Calculated properties

compound & symmetry & system & method & remark & result & experiment \\
\hline
anti-K2NiF4-type Ca$_{4}$Sb$_{2}$O & - & under biaxial strain of -1% in the (001) plane & DFT-r2SCAN & without LO-TO splitting & highest-frequency Γ mode without LO–TO splitting 373 1/cm & - \\
rutile magnesium fluoride & - & - & PBE+U & without LO-TO splitting & highest-frequency Γ mode without LO–TO splitting 493 1/cm & highest zone-centre phonon = 515 cm⁻¹ (polarized Raman scattering at room temperature) \\
WS$_{2}$ (tungsten disulfide) & P6$_{3}$/mmc, no. 194 & - & MACE-MPA-0+D3(BJ) (machine-learned potential) & - & volume per atom 18 Å³/atom & volume = 17.68 Å³/atom (diffraction) \\
TaRhCo$_{2}$ & P4/mmm, no. 123 & - & PET-OMat-S (machine-learned potential) & - & enthalpy of formation -0.3 eV/atom & - \\